First-principles data

Task: estimate the PET-OMat-S (machine-learned potential) result for the Rh-Pd-Ni compound RhPd2Ni in Pmm2.
Answer: lowest zone-center optical phonon frequency (negative if imaginary) 98.82 cm^-1

Task: estimate the PBEsol+D3(BJ) result for portlandite CaH2O2 ((0001) biaxial strain, ε = +1.5%).
Answer: harmonic mean of the directional hole effective masses 1.233 m_0

Task: estimate the DFT (PBE) result for MnZrO3 in R3c.
Answer: V/N 12.3 A^3/atom

Q: What does revPBE+D3(BJ) give for an ultrathin sheet of gallium sulfide (GaS) (+1.6% in-plane uniaxial strain perpendicular to the shortest lattice vector)?
A: The strain energy per atom is 1.700 meV atom⁻¹ and the uniaxial stress (tension positive) is 1.264 N/m.

In the lab, AlAs (zinc blende, F-43m) shows a highest zone-centre phonon of 363 cm⁻¹ (Raman).
Q: What does GFN1-xTB (tight binding) give for WZ AlAs (remark: without LO-TO splitting)?
A: The highest phonon wavenumber at q = 0 (without LO–TO splitting) is 343 cm^-1.

Experimentally, HgCl (I4/mmm) has a highest zone-centre phonon of 270 cm⁻¹ (A1g symmetric Hg-Cl stretch, Raman).
Q: What does PET-OMAD-S+D3(BJ) (machine-learned potential) give for calomel (HgCl) (remark: without LO-TO splitting)?
A: The highest phonon wavenumber at q = 0 (without LO–TO splitting) is 264 cm^-1.

Q: What does GFN1-xTB (tight binding) give for hcp Cu?
A: The energy relative to fcc is 1.04 meV atom⁻¹.

Task: estimate the r2SCAN meta-GGA result for zirconium selenide (ZrSe2) in P42/nmc (remark: doubtful: it includes the strain energy of another functional's geometry).
Answer: ΔHf -1.28 eV per atom

Q: What does r2SCAN meta-GGA give for gallium scandium nitride (Ga5ScN6) in R3?
A: The harmonic mean of the directional hole effective masses is 0.555 m_0, the Hill-averaged shear modulus GH is 89.63 GPa, the Hill-averaged Young's modulus is 231.3 GPa, the elastic constant C11 is 316.0 GPa and the elastic constant C12 is 139.2 GPa.

Task: estimate the rVV10 result for MoWSe2Te2 in P3m1 ((0001) biaxial strain, ε = +2.25%).
Answer: ε⊥ (normal to the (0001) plane) -1.177 %

Experimentally, WSSe (alloy, P63/mmc) has an optical gap of 1.77 eV (1 layer, micro-photoluminescence peak).
Q: What does PBE+D3(BJ) give for WSSe in Cm (uniaxial strain ε = -1.5% along [010])?
A: The calculated smallest valence-to-conduction band gap at the same k-point is 1.338 eV.

Task: estimate the HSE06 hybrid DFT result for Mn2OTe in P3m1.
Answer: calculated band gap 0.00 eV